DFT results

Ni2MnGa in I4/mmm, (101) surface, ending in half a plane of Mn over Ni | r2SCAN | Mn surface-atom displacement along the outward normal, referenced to the slab center -0.08 Å
(10$\bar{1}$0) CaAgSb surface in P6$_3$mc, top layer AgSb, then 2 Ca, from the bulk band edges | r2SCAN+rVV10 | electron affinity χ 3.81 eV
LiH, H migration by the vacancy mechanism, rock-salt, charge +1 | CCSD(T) embedded in RPA+ | 1NN hop barrier (d = 2.83 Å) 0.57 eV
(001) CsTl surface in Fddd, top layer Cs, then Cs and 2 Tl, from the bulk band edges | HSE06 | electron affinity χ 1.42 eV
tulameenite (FePt$_2$Cu), (100) facet, top layer FePt, then PtCu | r2SCAN | E$_{vac}$ − E$_F$ 5.00 eV
3C-SiC in F-43m, B on C's site next to B on C's site | HSE06 (remark: shallow levels aren't counted) | q$_{max}$ (most positive stable charge) 1 e | most negative stable charge state -2 e
(110) ErZrSb surface in I4/mmm, top layer ErSb, then Zr | r2SCAN | E$_{vac}$ − E$_F$ 3.55 eV
Mg$_6$SnO$_8$ in Fm$\bar{3}$m, $\mathrm{Al_{Mg}}$, under the most favorable growth conditions for the defect | r2SCAN with HSE06 band edges (remark: further charges may be stable; The perfect crystal gains by a distortion that a defect or a carrier set off in another calculation, so it is probably unstable at 0 K, and these numbers are for the undistorted form) | formation energy in the +1 charge state with the Fermi level at the valence band maximum -2.25 eV
AgCu$_2$PSe$_4$ in I$\bar{4}$2m, $\mathrm{Cu_{i}}$ | r2SCAN with HSE06 band edges (remark: further charges may be stable) | emission linewidth at 300 K for hole capture by the -1 charge state 0.25 eV
(102) chalcopyrite Ga$_{0.5}$Al$_{0.5}$As surface, top layer GaAlAs$_2$, then GaAlAs$_2$, from the bulk band edges | HSE06 | ionisation energy 5.56 eV
orthorhombic Ru$_2$Si$_3$, $\mathrm{C_{Si}}$, defect on 8d at 0.13, 0.4, 0.4, under the growth conditions where it forms most easily | r2SCAN with HSE06 band edges | formation energy with the Fermi level at midgap 3.35 eV
PtSn4 in Ccce, (010) surface, ending in 2 Sn over Pt | r2SCAN | E$_{vac}$ − E$_F$ 4.20 eV [experiment: PtSn4 (orthorhombic PtSn4, Ccce): work function 4.7 eV (film, (010) face, photoemission secondary electron cut-off)]
KBH$_4$ in P4$_2$/nmc, $\mathrm{Si_{B}}$ | HSE06 | (+/0) donor level above the valence band 5.26 eV | (+/0) donor level below the conduction band 2.14 eV | (0/-) acceptor level above the valence band 5.54 eV | (0/-) acceptor level below the conduction band 1.86 eV
LiVO$_2$(TeO$_3$) in P2$_1$2$_1$2$_1$, $\mathrm{Mg_{Li}}$ | r2SCAN with HSE06 band edges | emission linewidth at 300 K for hole capture by the 0 charge state 0.65 eV
monoclinic Ga$_2$O$_3$, $\mathrm{Hf_{Ga}}$-$\mathrm{S_{O}}$ pair | HSE06 (remark: Hf_Ga–S_O(+5) may not be converged; the host may rearrange around Hf_Ga–S_O(+5)) | (5+/3+) transition level above the valence band 0.91 eV | (5+/3+) transition level below the conduction band 3.28 eV
(110) Rb$_2$Ag(SCN)$_3$ surface in P2$_1$/c, top layer Rb, then N and N, from the bulk band edges | r2SCAN | ionisation energy 5.12 eV